[DFT-PBEsol] Si5GeN8 (#6), carbon replacing nitrogen (site 1 of 8), substituted fraction x = 1/16 (remark: doubtful: it includes the strain energy of another functional's geometry): substitution energy = 3.48 eV
[PBE+D3(BJ)] 1T-TiTe2 (P-3m1), sheet, 1 layer: energy of cleavage = 0.64 J/m^2
[PET-MAD-S 1.6 (machine-learned potential)] AlB5N6 (#189) (remark: doubtful: it includes the strain energy of another functional's geometry): enthalpy of mixing ΔH_mix from the P-6m2 end members BN and AlN = 153.7 meV/atom
[PBE+D3] ZnSn2O3 (#11), 2D sheet, 1L: heat of formation = -1.05 eV per atom
[DFT-PBE] Al3CuHf2(010) surface (#8), slab thickness = 4.3 Å: electronic DOS in a window of about ±0.2 eV centered on the Fermi energy = 0.831 states/eV per atom
[DFT-PBE] Ti3ZrO8 (#8), neutral oxygen self-interstitial, 48-atom supercell: maximum host-atom displacement = 0.718 angstrom
[HSE06@PBE] MgGeO3 ilmenite(11-20) surface, slab thickness = 7.4 Å: conduction band minimum below the vacuum level = 3.86 eV
[RPBE+D3] In2B (#58): electronic DOS in a window of about ±0.2 eV centered on the Fermi energy = 0.325 states/eV per atom
[DFT-PBEsol] PdNi5 (C2/m), Ag substituting for Ni (next to 9 Ni and 3 Pd), 1 in 30: substitution energy = 0.74 eV
[WC] Pb2SnSe2Te(100) surface (#71), slab thickness = 8.7 Å: ionization potential = 4.12 eV
[AM05] Ga2Co (#123): electronic DOS in a window of about ±0.2 eV centered on the Fermi energy = 0.478 states/eV per atom, mean magnitude of the group velocity on the Fermi surface = 4.850 10⁵ m/s
[r2SCAN+rVV10] MoNbS4 (#8), 2D sheet, 2-layer stack: electronic DOS in a window of about ±0.2 eV centered on the Fermi energy = 0.446 states/eV per atom
[DFT (LDA)] fluorite-type NiSi2, gold replacing nickel, substituted fraction x = 1/8: electronic DOS in a window of about ±0.4 eV centered on the Fermi energy = 0.316 states/eV per atom
[DFT-PBEsol] Pd2Si (#189): calculated density = 9.589 g cm⁻³, mean nearest-neighbor separation = 2.456 angstrom, lattice parameter a = 6.469 angstrom, c lattice constant = 3.454 angstrom, mean Si–neighbor distance (9 nearest neighbors) = 2.530 angstrom [lab value: density 9.59 g/cm³, a = 6.49, c = 3.45 Å (C22 type)]
[DFT-PBE] GaS, neutral sulfur vacancy in a sheet, 36-atom supercell: ionization potential = 5.92 eV
[DFT-r2SCAN] SnCaO3 (#148): atomic volume = 13.5 Å^3/atom [lab value: volume 13.29 Å³/atom (diffraction)]